Task: estimate the r²SCAN result for the (100) surface of CuAu-type InGaP<sub>2</sub>.
Answer: specific surface energy 0.78 J/m2

Q: What does an optimally tuned hybrid with spin-orbit coupling give for antifluorite Mg<sub>2</sub>Ge (space group Fm-3m)?
A: The calculated energy gap is 0.46 eV.
When it is measured, the band gap is 0.57 eV (optical indirect gap).

Q: What does at 1064 nm, r2SCAN carried to HSE06's gap by Miller's rule give for Hf3TiO8 (space group I-42m)?
A: The maximum SHG coefficient d for parallel pump and harmonic polarizations at 1064 nm is 1.21 pm/V, the orientationally averaged second-order non-linear coefficient d for a 1064 nm pump is 0.89 pm/V and the nonlinear optical figure of merit d²/n³ for phase matching at 1064 nm is 0.10 pm²/V².

Task: estimate the r2SCAN+rVV10 result for trigonal Ca<sub>2</sub>In<sub>2</sub>Se<sub>5</sub> (space group P-3m1).
Answer: heat of formation -1.39 eV atom⁻¹

Q: What does r2SCAN+rVV10 give for rhombohedral InSiSe<sub>3</sub> (space group R-3) (temperature: 300)?
A: The r2SCAN BTE lattice thermal conductivity along c at 300 K is 1.36 W/(m K).

Q: What does r²SCAN give for the (11-20) surface of Cu3RuO6 (space group R-3)?
A: The specific surface energy is 0.85 J/m2.

Task: estimate the r²SCAN result for tetragonal Sc<sub>2</sub>InAl<sub>2</sub> (space group P4/mbm).
Answer: crystal density 4.25 g/cm3, energy relative to competing phases 112 meV per atom, cohesive energy 3.96 eV atom⁻¹ and electronic DOS g(E<sub>F</sub>) 0.31 per eV per atom

Task: estimate the r²SCAN result for the (101) surface of tetragonal NaZn<sub>2</sub>GaTe<sub>4</sub> (space group I-42m).
Answer: specific surface energy 0.26 J/m2

Q: What does r2SCAN, harmonic give for Cu2HgSnTe3S (space group Cm)?
A: The single-axis r.m.s. atomic displacement √⟨u²⟩ of Cu at T = 298 K (r2SCAN meta-GGA) is 0.1431 angstrom.

Q: What does r2SCAN, for the best-conducting or the mean polarisation give for hexagonal Zr<sub>9</sub>Cr<sub>4</sub>Fe (space group P6<sub>3</sub>/mmc) (remark: above a zero of ε1 at 0.89 eV that is too damped to count)?
A: The first plasmon energy E<sub>p</sub> (best-conducting or mean polarisation) is 16.65 eV.

Task: estimate the Boltzmann equation in r2SCAN, with Hg's mass set to 112.4 result for monoclinic Hg<sub>2</sub>Ge<sub>2</sub>AsP<sub>3</sub> (space group C2) (temperature: 300, mass of: Hg, mass: 112.4).
Answer: r²SCAN BTE mode-averaged phonon linewidth normalized by frequency at 300 K with mass substitution on one element 1.79 %, off-diagonal share of the phonon thermal conductivity at 300 K from r2SCAN Boltzmann transport with one atomic species assigned a different mass 2.32 %, four-phonon scattering fraction for heat-carrying modes at 300 K from the Boltzmann transport equation with r2SCAN and an altered atomic mass for one element 19.2 % and phonon MFP at 50% κ<sub>L</sub> accumulation at 300 K from the r2SCAN BTE with the atomic mass of one element modified 90.1 nm

Q: What does r²SCAN give for tetragonal Y<sub>3</sub>Ge<sub>6</sub>N<sub>11</sub> (space group P4bm)?
A: The heat of formation is -0.67 eV atom⁻¹.

Q: What does PBEsol give for tetragonal YThN<sub>2</sub> (space group P4/mmm)?
A: The 300 K nanowire resistivity for a square cross section 8 nm on a side is 26.2 μΩ cm.

Task: estimate the r²SCAN result for tetragonal Er<sub>2</sub>Ni<sub>2</sub>Sn (space group P4/mbm).
Answer: B<sub>0</sub> 98 GPa

Task: estimate the r²SCAN result for tetragonal Ag<sub>3</sub>Te<sub>2</sub> (space group P-42<sub>1</sub>m).
Answer: magnetic moment per atom 0.00 μ_B/atom

Task: estimate the HSE06 result for monoclinic GdCuS<sub>2</sub> (space group P2<sub>1</sub>/c).
Answer: calculated minimum direct band gap 2.19 eV and calculated SOC-corrected band gap 2.19 eV